Simulation summary

1. Nb$_{4}$Ta [#166]: GGA-PBEsol near-Fermi-level density of states (DOS, window half-width ≈ 0.2 eV) 1.416 states/eV per atom, VRH shear modulus G 42.01 GPa, VRH-averaged elastic modulus E 117.3 GPa, C$_{11}$ 238.8 GPa, C$_{12}$ 155.2 GPa, C$_{13}$ 165.6 GPa
2. NbGaO$_{4}$ [#30]: r²SCAN (remark: without LO-TO splitting) highest-frequency Γ mode without LO–TO splitting 854 cm⁻¹
3. zinc-blende MgTe: evGW0@r²SCAN calculated band gap 4.11 eV [measured: band gap = 3.6 eV]
4. AuCuBa$_{2}$O$_{4}$ [#12]: GGA-PBEsol (remark: doubtful) mean electronic dielectric constant ε$_{∞}$ 6.592, n$_{avg}$ (long-wavelength limit, mean over directions) 2.567
5. Rh5Cd [P4/mmm], +2.4% uniaxial strain along [110]: r²SCAN cell length a 2.761 Å, unit-cell edge length c 11.55 Å, ρ$_{calc}$ 11.82 g/cm^3, average nearest-neighbor distance ⟨d$_{NN}$⟩ 2.660 Å, shortest Rh nearest-neighbour distance 2.628 Å, maximum first-shell bond length around rhodium 2.896 Å
6. Ca$_{2}$NaPO [#123]: HSE calculated smallest direct gap 1.816 eV
7. SnCGeSi$_{5}$ [#25]: GGA-PBEsol ΔH$_{f}$ 0.27 eV atom⁻¹
8. Cd$_{2}$Si$_{2}$AsSb$_{3}$ [#5]: PBEsol+D3(BJ) (remark: doubtful: it includes the strain energy of another functional's geometry) ΔH$_{f}$ 0.12 eV atom⁻¹
9. NaCl-type InSe, +2.25% biaxial strain in the (001) plane, other dimensions held: optB88-vdW near-Fermi-level density of states (DOS, window half-width ≈ 0.2 eV) 0.549 states/eV per atom, mean carrier speed at the Fermi energy 7.540 10⁵ m/s, strain energy 8.979 meV per atom, mean in-plane stress σ$_{∥}$ (positive = tensile) 2.088 GPa
10. AuRb$_{4}$Br$_{3}$ [#65]: PET-OMAD-S (machine-learned potential) cell volume per atom 40.3 Å³ per atom
11. PdCuIn4 [I422]: r²SCAN ΔH$_{f}$ -0.24 eV atom⁻¹
12. TiNiP [P63/mmc]: PBEsol+DMFT long-time d-shell moment in the paramagnet (maximum over sites) 0.149 Bohr magnetons, instantaneous d-shell moment (maximum over sites) 1.594 Bohr magnetons, QP mass enhancement 1.209
13. Pt$_{2}$B [#58]: GGA-PBEsol Θ$_{D}$ (elastic) 271.8 K
14. Hf4TaW3Si4 [I-42m], -0.75% biaxial strain in the (001) plane: GGA-PBEsol min. optical phonon freq. at Γ (imag. as negative) -31.72 cm⁻¹
15. BiTlMgCl$_{6}$ [#149], +1.2% biaxial strain in the (11-20) plane: r²SCAN calculated smallest direct gap 4.021 eV
16. AlCuAg$_{2}$ [#99]: r²SCAN room-temperature resistivity 5.7 micro-ohm cm
17. Ga$_{2}$FeSi [#194]: r²SCAN cell length a 3.974 Å, unit-cell edge length c 7.870 Å, ρ$_{calc}$ 6.892 g/cm^3, average nearest-neighbor distance ⟨d$_{NN}$⟩ 2.439 Å, shortest Fe nearest-neighbour distance 2.294 Å, maximum first-shell bond length around iron 2.662 Å
18. LaAgGa2Al [Imm2]: LDA near-Fermi-level density of states (DOS, window half-width ≈ 0.2 eV) 0.249 states/eV per atom
19. Ru4CN2O [P2/m]: TM calculated band gap 0.00 eV
20. ZnAl2O4 spinel [Fd-3m], -2% biaxial strain in the (110) plane: r²SCAN calculated smallest direct gap 4.817 eV
21. HgCu$_{2}$GeTeSSe$_{2}$ [#1]: r²SCAN bulk modulus K 61 GPa
22. PdKRbBr$_{4}$ [#47], at 6 GPa: r²SCAN (remark: without LO-TO splitting) highest-frequency Γ mode without LO–TO splitting 264 cm⁻¹
23. Al5PAsSb3 [R3m]: r²SCAN min. optical phonon freq. at Γ (imag. as negative) 43.38 cm⁻¹
24. Sn2PtS6 [P-3m1], on the lattice of Sn2PtSe6: LDA (VWN) calculated smallest direct gap 1.226 eV